Crystal & Space group & System & Method & Remark & Result & experiment \\
\hline
LiTi3Se6 & P-3m1 & in the unit cell of LiTi3S6 & PBE+D3(BJ) & - & average DOS within approximately ±0.2 eV of the Fermi level 0.390 states/eV per atom & - \\
Zn7Se2Te5 & R3m & -2.4% biaxial strain in the (0001) plane, other dimensions held & DFT (PBE) & - & conduction-band effective mass 0.09 m0 & - \\
TaWCo4 & P-6m2 & - & DFT (PBEsol) & - & average DOS within approximately ±0.4 eV of the Fermi level 1.464 states/eV per atom & - \\
MgSiO3 & C2/m & (100) biaxial strain, ε = +1.5% & PBE0@PBE & - & theoretical direct band gap 7.555 eV & unstrained MgSiO3 (enstatite, Pbca): band gap 8.8 eV (300 K, normal-incidence specular reflectance) \\
Ta5TiN3 & Cm & - & DFT (r2SCAN) & - & formation energy -1.14 eV/atom & - \\
Ba2TiSnO6 & Fm-3m & pressurized to 8 GPa & DFT (PBEsol) & - & lattice constant a 7.986 Å; mass density 7.005 g/cc; average nearest-neighbor distance ⟨d_NN⟩ 2.134 Å; smallest first-neighbour distance of titanium 1.949 Å; maximum distance from Ti to its first-shell neighbors 1.949 Å; relative volume variation -4.261 % & - \\
orthorhombic MgGeN2 & Pna21 & (100) biaxial strain, ε = +3% & PBE+D3 & - & theoretical E_g 2.13 eV & MgGeN2 (Pna21): band gap 4.28 eV (film, optical transmittance) \\
In4PAs2Sb & Pmm2 & - & GFN1-xTB (tight binding) & without LO-TO splitting & ω_max(Γ) 326 cm⁻¹ & - \\
ordered AlSb0.5As0.5 & P-4m2 & - & PET-OMAD-S (machine-learned potential) & without LO-TO splitting & ω_max(Γ) 350 cm⁻¹ & - \\
Ta2Sn & P63/mmc & in the unit cell of Ta2Ga & AM05 & - & theoretical E_g 0.00 eV & - \\
InGa2AlO6 & R3 & - & DFT (r2SCAN) & doubtful: it includes the strain energy of another functional's geometry & formation energy -2.27 eV/atom & - \\
Ir3Co7 & P3m1 & (0001) biaxial strain, ε = +0.5% & PET-OMat-S (machine-learned potential) & - & atomic volume 12.3 Å³ per atom & - \\